DFT results

| Crystal | Symmetry | System | Functional | Remark | Result | measured |
|---|---|---|---|---|---|---|
| NiZrSe₅ | P2₁/m | - | r2SCAN+rVV10 | the magnetic order is undecided | net magnetic moment μ 0.03 μ_B/atom | - |
| Li₇Zr₂O₉ | Cm | - | r2SCAN+rVV10 | - | calculated density 3.65 g/cm³; formation energy with respect to competing phases 52 meV atom⁻¹; cohesive energy E_c 5.18 eV per atom | - |
| Heusler Rh₂MnSn | Fm3̄m | - | r2SCAN | - | atomic volume 15.3 Å³/atom | volume 15.20 Å³/atom (diffraction) |
| MoIrAl3 | P-62m | - | r2SCAN | - | formation energy per atom -0.51 eV per atom | - |
| KTiTe2 | Cm | (110) surface | r2SCAN+rVV10 | - | surface energy 0.45 J/m^2 | - |
| Cr₂GeTe₃ | P3̄1m | - | r2SCAN+rVV10 | the magnetic order is undecided | net magnetic moment μ 1.31 μ_B/atom | - |
| Y₂NbO₅ | P1̄ | - | r2SCAN | - | atomic volume 13.3 Å³/atom | - |
| TlCuMoSe₂S₂ | C2 | - | r2SCAN | - | incompressibility 12 GPa | - |
| ScInHfS₅ | I4₁/amd | - | r2SCAN+rVV10 | - | net magnetic moment μ 0.00 μ_B/atom | - |
| Ti4Te5 | C2/c | - | r2SCAN+rVV10 | the magnetic order is undecided | net magnetic moment μ 0.00 μ_B/atom | - |
| YMnInO₅ | Pnma | - | r2SCAN+U | - | formation energy per atom -2.58 eV per atom | - |
| La₂MgNiO₅ | P2₁/m | - | r2SCAN+U | - | calculated density 6.03 g/cm³; formation energy with respect to competing phases 45 meV atom⁻¹ | - |
| Fe₃SnO₅F₃ | Pm | - | r2SCAN+U | - | largest atom-resolved magnetic moment 3.98 μB; magnetization 0.43 T; energetic preference for ferromagnetism over the lowest-lying alternative ordering -143 meV per magnetic atom | - |
| MgCo2Si4O10F2 | P1 | - | r2SCAN+U+rVV10 | the magnetic order is undecided | largest atom-resolved magnetic moment 2.63 μB; magnetization 0.31 T; energetic preference for ferromagnetism over the lowest-lying alternative ordering 0.0 meV per magnetic atom | - |
| post-perovskite CaPtO₃ | - | - | r2SCAN+rVV10 | - | incompressibility 176 GPa | - |
| NiBTe₃ | C2/m | - | r2SCAN+rVV10 | - | calculated density 6.70 g/cm³; formation energy with respect to competing phases 88 meV atom⁻¹; cohesive energy E_c 3.80 eV per atom; total DOS at the Fermi energy 0.31 per eV per atom | - |
| Rb13Fe17O32 | P1 | - | r2SCAN+U | - | largest atom-resolved magnetic moment 3.86 μB; magnetization 0.06 T; energetic preference for ferromagnetism over the lowest-lying alternative ordering -331.4 meV per magnetic atom | - |
| Na2CBr | Immm | - | r2SCAN | - | formation energy per atom -0.75 eV per atom | - |
| LiCdBi | Pnma | - | r2SCAN+rVV10 | - | formation energy per atom -0.27 eV per atom | - |
| BaTi₅GaN₂ | Cmcm | - | r2SCAN | - | largest atom-resolved magnetic moment 0.55 μB; magnitude of the spin polarization at the Fermi level 2 %; energetic preference for ferromagnetism over the lowest-lying alternative ordering -49 meV per magnetic atom | - |
| B₂O₃ | Fdd2 | - | r2SCAN+rVV10 | - | calculated density 1.82 g/cm³; formation energy with respect to competing phases 52 meV atom⁻¹; cohesive energy E_c 6.76 eV per atom | B2O3 (amorphous): density 1.84 g/cm³ (glass, relative density); B2O3 (phase not stated): cohesive energy 748.81 kcal/mol (single crystal, 0 K) |
| SrCaNd₂Co₄ | Pm | - | r2SCAN | - | calculated density 5.22 g/cm³; formation energy with respect to competing phases 74 meV atom⁻¹; total DOS at the Fermi energy 0.62 per eV per atom | - |
| B₃NO₆ | C2 | - | DD-RSH-CAM | - | theoretical lowest direct band-to-band transition energy minus band gap in DD-RSH-CAM 0.00 eV | - |
| Pb3Ti2O7 | I4/mmm | - | HSE06 | - | theoretical E_gap 2.65 eV | - |